Formula  Space group  Case  experimental value  Method  Remark  Result
C1b NiMnSb  -  biaxial ε∥ = +1.5%, (001) plane  unstrained NiMnSb (half-Heusler, F-43m): ordered moment = 3.85 μB (for Mn, spin moment only, XMCD sum rules)  WC  -  mean density of states in a window of roughly ±0.2 eV centred on EF 0.248 states/eV per atom; average vF 8.043 10⁵ m/s; spin polarization around the Fermi energy 95.84 %; largest single-site spin moment (m_max) 3.592 μB
Sb2AlP2As  I4/mmm, no. 139  -  -  N12-SX  doubtful  mean density of states in a window of roughly ±0.2 eV centred on EF 0.187 states/eV per atom
Hf3Zr3PdSb2  P-62m, no. 189  -  -  HSE03+SOC  -  mean density of states in a window of roughly ±0.2 eV centred on EF 0.504 states/eV per atom
FeCoAl  I4mm, no. 107  keeping the FeCoGa lattice  -  HSE06  -  mean density of states in a window of roughly ±0.2 eV centred on EF 0.365 states/eV per atom; spin polarization around the Fermi energy -41.57 %; largest single-site spin moment (m_max) 2.998 μB
Ag2PdO2  Immm  -  -  PBEsol  -  mean density of states in a window of roughly ±0.2 eV centred on EF 0.172 states/eV per atom
CoNi  Pmma, no. 51  external pressure of 5 GPa  CoNi (alloy, Fm-3m) at ambient pressure: ordered moment = 1.8 μB (for Co, neutron diffuse scattering)  r2SCAN  -  mean density of states in a window of roughly ±0.2 eV centred on EF 0.635 states/eV per atom; average vF 3.921 10⁵ m/s; spin polarization around the Fermi energy -59.34 %; largest single-site spin moment (m_max) 2.008 μB; orbital moment of the most magnetic element 0.074 μB
Mg2TiPb  P4/mmm, no. 123  -  -  WC  -  mean density of states in a window of roughly ±0.2 eV centred on EF 0.666 states/eV per atom; average vF 3.678 10⁵ m/s
USn3  Pm-3m  -  -  PBEsol  not the ground state  mean density of states in a window of roughly ±0.2 eV centred on EF 1.912 states/eV per atom; average vF 1.888 10⁵ m/s; shear modulus (VRH average) 40.96 GPa; modulus of elasticity (Hill average) 105.4 GPa; stiffness matrix element C11 115.5 GPa; stiffness matrix element C12 66.00 GPa
Hg2Mn2SeTe3  P3m1, no. 156  keeping the Hg2Zn2SeTe3 lattice  -  PBEsol  -  mean density of states in a window of roughly ±0.2 eV centred on EF 0.318 states/eV per atom; spin polarization around the Fermi energy -62.60 %; largest single-site spin moment (m_max) 4.215 μB
ScAgGa  P-6m2, no. 187  -  -  AM05  -  mean density of states in a window of roughly ±0.2 eV centred on EF 0.736 states/eV per atom; average vF 4.291 10⁵ m/s
LaZn2  Imma, no. 74  -  -  PBEsol  -  mean density of states in a window of roughly ±0.2 eV centred on EF 0.802 states/eV per atom
manganese aluminum (MnAl)  Pm-3m, no. 221  -1.5% uniaxial deformation along [111]  unstrained MnAl (τ, P4/mmm): ordered moment = 1.94 μB (for Mn)  HSE06  -  mean density of states in a window of roughly ±0.2 eV centred on EF 0.317 states/eV per atom; spin polarization around the Fermi energy -34.05 %; largest single-site spin moment (m_max) 3.439 μB
MgCoIrSn  F-43m, no. 216  biaxial ε∥ = +1.5%, (110) plane  -  revTPSS  -  mean density of states in a window of roughly ±0.2 eV centred on EF 0.428 states/eV per atom; average vF 5.196 10⁵ m/s; spin polarization around the Fermi energy 38.56 %; largest single-site spin moment (m_max) 0.712 μB
CsMoSO6  P312, no. 149  -  -  PBEsol+SOC  -  mean density of states in a window of roughly ±0.2 eV centred on EF 0.200 states/eV per atom; largest single-site spin moment (m_max) 0.505 μB; magnitude of the largest atomic orbital magnetic moment 0.003 μB
Fe5Ga  P-3m1  -  -  r2SCAN  -  mean density of states in a window of roughly ±0.2 eV centred on EF 0.401 states/eV per atom; spin polarization around the Fermi energy -19.10 %; largest single-site spin moment (m_max) 2.781 μB
Sr2RuS4  I4/mmm  at 4 GPa  -  r2SCAN  -  mean density of states in a window of roughly ±0.2 eV centred on EF 0.603 states/eV per atom